antifluorite Rh2P: theory against experiment

### Density
| source | value | notes |
|---|---|---|
| measured | 9.13 g/cm³ | cubic |
| measured | 9.367 g/cm³ | x-ray |
| r2SCAN+rVV10 | 9.49 g/cm³ | calculated |
| GGA-PBE | 9.23 g/cm³ | calculated |
| GGA-PBEsol | 9.54 g/cm³ | calculated |
| r²SCAN | 9.42 g/cm³ | calculated |

### Volume
| source | value | notes |
|---|---|---|
| measured | 13.85 Å³/atom | diffraction |
| measured | 13.90 Å³/atom | diffraction |
| PET-OMAD-S (machine-learned potential) | 13.71 Å³/atom | calculated |
| GGA-PBE | 14.2 Å³/atom | calculated |
| r²SCAN | 13.92 Å³/atom | calculated |
| r2SCAN+rVV10 | 13.81 Å³/atom | calculated |
| vdW-DF-cx | 14.01 Å³/atom | calculated |
| SevenNet-l3i5 (machine-learned potential) | 14.34 Å³/atom | calculated |
| GGA-PBEsol | 13.73 Å³/atom | calculated |
| rSCAN | 14.1 Å³/atom | calculated |
| LDA | 13.6 Å³/atom | calculated |
| SevenNet-0 (machine-learned potential) | 14.4 Å³/atom | calculated |
| MS2 | 13.97 Å³/atom | calculated |
| MACE-MPA-0 (machine-learned potential) | 14.03 Å³/atom | calculated |

### Superconducting temperature
| source | value | notes |
|---|---|---|
| measured | 1.3 K | C1, formula printed as PRh2 |
| isotropic Eliashberg theory in r2SCAN | 0 K | calculated |
| anisotropic Eliashberg theory in PBEsol | 0 K | calculated |
| r²SCAN | 0 K | calculated |
| anisotropic Eliashberg theory in r2SCAN | 0 K | calculated |
| isotropic Eliashberg theory in PBEsol | 0 K | calculated |

### Lattice constant a
| source | value | notes |
|---|---|---|
| measured | 5.516 Å | - |
| GGA-PBE | 5.543 Å | calculated |
| r²SCAN | 5.509 Å | calculated |
| GGA-PBEsol | 5.483 Å | calculated |

### Band gap
| source | value | notes |
|---|---|---|
| measured | 0 eV | C1, a metal, no gap |
| r²SCAN | 0.00 eV | calculated |
| GGA-PBE | 0.00 eV | calculated |
| LDA (VWN) | 0.00 eV | calculated |
| LDA | 0.00 eV | calculated |
| r2SCAN+rVV10 | 0.00 eV | calculated |
| rSCAN | 0.00 eV | calculated |
| GGA-PBEsol | 0.00 eV | calculated |
| PBE+SOC | 0.00 eV | calculated |
| PW91 | 0.00 eV | calculated |
| vdW-DF-cx | 0.00 eV | calculated |
| MS2 | 0.00 eV | calculated |